First-principles data

According to r²SCAN, a Ca-on-Mg substitution in MgSc3Ir2 [P4/mmm] (1 of 4 replaced) has a unit-cell parameter a of 3.143 Å, a mean dopant-site bond length (CN = 12) of 3.417 Å and a ΔV_atom/V_atom of 3.547 %.
At the GGA-PBEsol level, PtNiRu2 [P4mm] shows a unit-cell parameter a of 2.666 Å, a length of lattice vector c of 7.361 Å, a volumetric mass density of 14.47 g/cm^3, a mean nearest-neighbor separation of 2.594 Å and an average bond length from Ru to its 12 closest atoms of 2.641 Å.
According to r²SCAN, a Ti-on-Cr substitution (next to 8 Au and 4 Cr) in Cr3Au5 [Cmmm] (1 of 12 replaced) (remark: not the ground state; doubtful) has a unit-cell parameter a of 7.537 Å, a unit-cell edge length b of 8.473 Å, a length of lattice vector c of 4.265 Å, a mean dopant-site bond length (CN = 12) of 2.873 Å and a ΔV_atom/V_atom of -0.233 %.
At the r²SCAN level, cubic Laves phase LaAl2 shows a unit-cell parameter a of 8.132 Å. When LaAl2 (Fd-3m) is measured, a = 8.125 Å (C15).
According to r²SCAN, Cd3HgTe4 [P3m1] has a unit-cell parameter a of 4.635 Å and a length of lattice vector c of 15.20 Å.
At the r²SCAN level, Rb2TeSe2 [Cc] shows a unit-cell parameter a of 8.010 Å, a unit-cell edge length b of 11.09 Å and a length of lattice vector c of 8.091 Å.
According to HSE, CsBiNb2O7 [Pmc2_1] has a unit-cell parameter a of 11.58 Å, a unit-cell edge length b of 5.419 Å and a length of lattice vector c of 5.502 Å. Measurements on it find a = 11.38, b = 5.423, c = 5.495 Å (295 K, powder neutron diffraction, on the paper's own axes).
According to r²SCAN+D3(BJ), Ga substituting for V (site 2 of 2) in TaV2SnS8 [P2/m] (1 in 4) has a unit-cell parameter a of 6.117 Å, a unit-cell edge length b of 3.468 Å, a length of lattice vector c of 11.45 Å, a mean dopant-site bond length (CN = 6) of 2.465 Å and a ΔV_atom/V_atom of 1.812 %.
At the r²SCAN level, Si substituting for Ga (next to 4 Sb) in Ga5PSb4 [I-4] (1 in 20) shows a unit-cell parameter a of 9.487 Å, a length of lattice vector c of 6.009 Å, a mean dopant-site bond length (CN = 4) of 2.614 Å and a ΔV_atom/V_atom of 0.847 %.
According to GGA-PBEsol, a Li-on-Au substitution (next to 2 Au and 10 Ni) in Ni13Au3 [Amm2] (1 of 6 replaced) has a unit-cell parameter a of 7.056 Å, a unit-cell edge length b of 7.201 Å, a length of lattice vector c of 7.231 Å, a mean dopant-site bond length (CN = 12) of 2.516 Å and a ΔV_atom/V_atom of -1.895 %.
According to r²SCAN, MgAgCu2 [I-4m2] has a unit-cell parameter a of 3.860 Å and a length of lattice vector c of 7.769 Å.
According to HSE, a Se-on-S substitution (6-fold site) in BaMg2S3 [Immm] (1 of 27 replaced) has a unit-cell parameter a of 4.096 Å, a unit-cell edge length b of 5.210 Å, a length of lattice vector c of 13.01 Å, a mean dopant-site bond length (CN = 2) of 2.563 Å and a ΔV_atom/V_atom of 0.498 %.
According to r²SCAN, a Mg-on-In substitution in Hf5NbIn2 [C2/m] (1 of 8 replaced) has a unit-cell parameter a of 6.165 Å, a unit-cell edge length b of 6.164 Å, a length of lattice vector c of 9.606 Å, a mean dopant-site bond length (CN = 12) of 3.151 Å and a ΔV_atom/V_atom of -0.015 %.
According to GGA-PBEsol, MnCo2Ga8 [Cmmm] has a unit-cell parameter a of 7.994 Å, a unit-cell edge length b of 10.61 Å, a length of lattice vector c of 4.030 Å, a volumetric mass density of 7.100 g/cm^3, a mean nearest-neighbor separation of 2.388 Å and a separation of the closest pair of atoms of 2.357 Å.
At the r²SCAN level, a vanadium-on-Zn substitution in ilmenite-type ZnTiO3 [R-3] (1 of 14 replaced) shows a unit-cell parameter a of 5.073 Å, a length of lattice vector c of 13.87 Å, a mean dopant-site bond length (CN = 6) of 2.085 Å and a ΔV_atom/V_atom of 0.052 %.
At the r²SCAN level, In2Ga3As3Sb2 [Cm] shows a unit-cell parameter a of 7.377 Å, a unit-cell edge length b of 21.39 Å and a length of lattice vector c of 4.242 Å.